Simulation summary

| Formula | Space group | System | experimental value | Theory | Remark | Result |
|---|---|---|---|---|---|---|
| Y$_2$GeSiO$_7$ | Cm, monoclinic | - | - | DFT-PBEsol | - | B$_0$ 134 GPa |
| KBr | - | sheet | - | DFT (LDA) | without LO-TO splitting | top zone-centre optical mode 149 cm-1 |
| ordered CeCd$_{0.5}$Hg$_{0.5}$O$_3$ | R32, rhombohedral | (11$\bar{2}$0) biaxial strain, ε$_∥$ = +3.6%, ε$_⊥$ = 0 | - | DFT-PBEsol | - | electron band mass 4.28 m0 |
| TiSnS$_3$Se | - | two-dimensional crystal, biaxial in-plane strain ε = +3% | - | r2SCAN+rVV10 | - | density of states within about 0.2 eV of the Fermi energy 0.143 states/eV per atom |
| Zr$_3$VN | Cmcm, orthorhombic | - | - | PET-OMat-S (machine-learned potential) | - | lowest zone-centre optic mode frequency (negative when imaginary) 85.74 cm-1 |
| titanium orthosilicate | P2, monoclinic | - | - | DFT-PBE | doubtful: it includes the strain energy of another functional's geometry | ΔH$_f$ -2.91 eV per atom |
| ordered GeSe$_{0.25}$Te$_{0.75}$ | C2/m, monoclinic | - | - | DFT (LDA) | - | lowest zone-centre optic mode frequency (negative when imaginary) -100.5 cm-1 |
| Fe$_3$Co$_2$Ni$_7$ | Amm2, orthorhombic | - | - | MACE-MPA-0 (machine-learned potential) | - | G$_H$ 98.20 GPa; E$_{VRH}$ 253.0 GPa |
| ordered InTe$_{0.5}$Se$_{0.25}$S$_{0.25}$ | Pm, monoclinic | - | - | PBE+D3(BJ) | without LO-TO splitting | top zone-centre optical mode 262 cm-1 |
| Ge$_2$As$_2$Te$_5$ | P$\bar{3}$m1, trigonal | uniaxial strain ε = +2% along [11$\bar{2}$0] | - | PBE0@PBE | doubtful: the step to a band edge, which was taken from another method's bands, may not hold here | theoretical min. direct gap 1.059 eV |
| TlMn$_4$Ni$_3$O$_{12}$ | Im$\bar{3}$, cubic | - | - | PBE+U | - | mean atomic volume 10.2 Å³/atom |
| KSbO$_2$S | P4mm, tetragonal | strained +6.75% in shear between [001] and [110] | - | DFT-PBE | - | strain energy 6.759 meV atom⁻¹; τ 1.624 GPa |
| Pt$_3$In$_7$ | Im$\bar{3}$m, cubic | - | - | PW91 | doubtful: it includes the strain energy of another functional's geometry | ΔH$_f$ -0.39 eV per atom |
| cobalt digermanide | P$\bar{3}$m1, trigonal | - | - | DFT-PBE | - | ΔH$_f$ 0.04 eV per atom |
| aluminum diboride | P6/mmm, hexagonal | under biaxial strain of -4.5% in the (0001) plane | unstrained AlB2 (hexagonal AlB2-type, P6/mmm): highest zone-centre phonon 980 cm⁻¹ (Raman scattering) | DFT-PBEsol | without LO-TO splitting | top zone-centre optical mode 1171 cm-1 |
| ordered Ba$_{0.5}$Sr$_{0.5}$TiO$_3$ | P4/mmm, tetragonal | uniaxial strain ε = -1.2% along [100] | Ba0.5Sr0.5TiO3 (alloy, Pm-3m): band gap 3.46 eV (film, optical absorption edge) | DFT-HSE06 | - | theoretical bandgap 3.21 eV |